Computed values

compound, space group, system, measured, theory, remark, result
HgZn5Se2Te4, P3m1, -, -, DFT (r2SCAN), -, lowest optical phonon at the zone centre (negative if imaginary) 21.10 cm⁻¹; mean lattice thermal conductivity at 300 K 3.017 W/(m K); lattice thermal conductivity across the c axis at 300 K 3.792 W/(m K); mean lattice thermal conductivity at 300 K with a single isotope of each element 3.089 W/(m K)
TiSiC2, Cm, -, -, PET-OMAD-S (machine-learned potential), -, bulk modulus 184 GPa
ordered ZnS0.6Te0.4, C2, -3% uniaxial strain along [010], -, hybrid DFT (HSE06), -, longest distance from Zn to its first shell of neighbours 2.633 Å; mean transverse strain 1.114 %
CrZrWN3, P3m1, -, -, DFT (PBEsol), without LO-TO splitting, highest zone-center phonon frequency 647 cm-1
ordered Sr0.5Ca0.5S3, P-4, -, -, DFT (PBEsol), -, mean electron effective mass 0.51 m_e
L21 ZrCu2In, -, -, -, hybrid DFT (HSE06), -, lowest optical phonon at the zone centre (negative if imaginary) 135.1 cm⁻¹
V2TiReS8, Pmm2, -, -, r2SCAN+D3(BJ), -, net magnetic moment 0.1 μB/atom
KBiSTe, R3m, -, -, DFT (LDA), -, formation energy -0.8 eV/atom
HfVSn, I4/mmm, -, -, r2SCAN+D3(BJ)-ATM+SOC, -, density of states within about 0.4 eV of the Fermi level 0.605 states/eV per atom
Hf3C2N, I4/mmm, -, -, r2SCAN-L, -, formation energy -1.4 eV/atom
scandium(III) selenide, Immm, +0.5% uniaxial strain along [010], unstrained Sc2Se3 (Fddd): band gap = 2.13 eV, hybrid DFT (HSE06), -, computed smallest direct gap 2.215 eV
Nb5Cu, P4/mmm, -, -, DFT (r2SCAN), -, lowest optical phonon at the zone centre (negative if imaginary) 77.67 cm⁻¹
Al5GaSn, P4/mmm, on the lattice of Mg5GaSn, -, hybrid DFT (HSE06), -, density of states within about 0.2 eV of the Fermi level 0.347 states/eV per atom
ordered In0.6Ga0.4Bi, R3m, -, -, hybrid DFT (HSE06), -, computed band gap 0.0 eV
ordered Ge0.25Si0.75, R-3, -, -, vdW-DF-C09, -, density of states within about 0.2 eV of the Fermi level 0.100 states/eV per atom
rhombohedral lead zirconate, R3c, -, "PbZrO3 (Pbam): volume = 14.27 Å³/atom (100 K, diffraction)", PET-OMAD-S (machine-learned potential), -, volume 14 Å³/atom